Computed values

PBE run on ordered Sc0.6Al0.4N (C2/m), point defect Va(Sc)^0 (site 1 of 2), 30-atom host supercell (remark: doubtful) finished: total magnetization of the cell = 0.157 Bohr magnetons, maximum site-projected spin moment = 0.083 Bohr magnetons
PW91 run on AlInGa2S6 (R3) finished: average volume per atom = 19.5 Å³ per atom
PBE run on ferroelectric orthorhombic ZrO2(100) surface, film 10.5 angstroms in thickness (remark: doubtful: it includes the strain energy of another functional's geometry) finished: surface energy σ = 1.11 J/m2 [expt.: ZrO2 (monoclinic, P21/c): mean surface energy 2.9 J/m² (surface enthalpy, hydrated surface, averaged over facets, calorimetry on nanoparticles)]
r2SCAN+D3(BJ) run on zinc-blende BP (F-43m), (110) surface, 11.2 Å film (remark: doubtful: it includes the strain energy of another functional's geometry) finished: surface energy σ = 2.37 J/m2
PBE+D3 run on ordered Mg0.5Hg0.5I2 (P21/m), point defect Va(I)^0 (site 3 of 4), pure-element reservoirs, 24-atom supercell (remark: doubtful: it includes the strain energy of another functional's geometry) finished: formation energy E_f = 2.97 eV
LDA run on Co3Si(0001) surface (P63/mmc), film 3.9 angstroms in thickness finished: mean density of states in a window of roughly ±0.2 eV centred on E_F = 1.211 states/eV per atom, spin polarization near the Fermi level = -76.86 %, maximum site-projected spin moment = 1.409 Bohr magnetons
HSEsol run on TiSiC2(11-20) surface (P3m1), film 8.1 angstroms in thickness finished: calculated minimum direct band gap = 1.890 eV
PBE run on AgInTe2(11-20) surface (R3m), film 7.0 angstroms in thickness finished: E_vac − E_CBM = 4.48 eV
PBE+D3 run on CuSnO2 (P4mm), freestanding sheet, number of layers: 1 (remark: doubtful) finished: mean density of states in a window of roughly ±0.2 eV centred on E_F = 0.243 states/eV per atom
WC run on HfSnTeSSe2, freestanding sheet (remark: doubtful) finished: work function Φ = 5.72 eV
LDA run on Au3In (Pmmn) finished: average volume per atom = 17.6 Å³ per atom [expt.: volume 17.98 Å³/atom (diffraction)]
HSE06@PBE run on 4H-SiC(10-10) surface, 5.4-Å-thick slab passivated with hydrogen finished: calculated energy gap = 4.20 eV [expt.: bulk SiC (4H, P63mc): band gap 3.26 eV (300 K)]
PBE run on ordered In0.125Al0.875N (P3m1), point defect Cd(Al) (site 1 of 7), 3.57% Cd doping (remark: doubtful: the moment doesn't fit the electron count, so bands are partly filled on this k-mesh) finished: total magnetization of the cell = 0.665 Bohr magnetons, maximum site-projected spin moment = 0.139 Bohr magnetons
LDA run on VSi2, (0001) surface slab, ~8 Å thick (remark: doubtful) finished: work function Φ = 4.38 eV
LDA run on ordered Ta0.5Nb0.5C (P-6m2), point defect Va(C)^0 (next to 2 Nb and 3 Ta), pure-element reservoirs, 32-atom supercell (remark: doubtful: it includes the strain energy of another functional's geometry) finished: formation energy E_f = 1.99 eV
r2SCAN+SOC run on hexagonal Laves phase ZrOs2, point defect W(Zr), 1/12 substitution finished: mean density of states in a window of roughly ±0.4 eV centred on E_F = 0.849 states/eV per atom